Calculated properties

WMoSe$_4$ (P-6m2, #187), (0001) biaxial strain, ε = +1.5% by PBE+D3(BJ) → average volume per atom 20 A^3/atom
Si2GeSn (Cm), -3.6% uniaxial strain along [100] by MACE-MPA-0 (machine-learned potential) → average volume per atom 24 A^3/atom
aluminum nitride (AlN) (F-43m, #216) by r2SCAN → average volume per atom 10 A^3/atom; vs experimental value: AlN (P63mc): volume 10.43 Å³/atom (diffraction)
Mg$_8$S$_4$Se$_3$Te (P3m1, #156) by r2SCAN → average volume per atom 25 A^3/atom
K2PbClF6 (Fm-3m) by LDA → average volume per atom 19 A^3/atom
RhCo (R-3m, #166) by MACE-MPA-0 (machine-learned potential) → average volume per atom 13 A^3/atom
CaSrO$_4$ (I422, #97) by PBEsol+D3 → average volume per atom 12 A^3/atom
Cd$_4$S$_2$SeTe (Pm, #6), under 0.5 GPa by PET-OMAD-S (machine-learned potential) → average volume per atom 28 A^3/atom
CrReCo$_2$P$_2$ (Pmn2$_1$, #31) by PBE → average volume per atom 12 A^3/atom
Ti2W2SeSTe6 (Pm), biaxial ε∥ = +1.5%, (001) plane by rev-vdW-DF2 → average volume per atom 25 A^3/atom
BeZn$_2$S$_2$Se (P3m1, #156) by PET-OMat-S+D3(BJ) (machine-learned potential) → average volume per atom 19 A^3/atom
antiperovskite tetracobalt nitride by MACE-MPA-0 (machine-learned potential) → average volume per atom 10 A^3/atom
Bi$_4$AsO$_4$Br (C2/m, #12), under 0.5 GPa by PBE → average volume per atom 20 A^3/atom
BaFCl (P4/nmm) by MACE-MPA-0+D3(BJ) (machine-learned potential) → average volume per atom 24 A^3/atom; vs experimental value: volume 23.25 Å³/atom (diffraction)
ZrBi (P6$_3$/mmc, #194) by PET-OMat-S (machine-learned potential) → average volume per atom 27 A^3/atom; vs experimental value: ZrBi (Cmcm): volume 24.80 Å³/atom (293 K, diffraction)
SnSi$_5$C$_6$ (P3m1, #156), (0001) biaxial strain, ε = -3% by PET-OMat-S (machine-learned potential) → average volume per atom 11 A^3/atom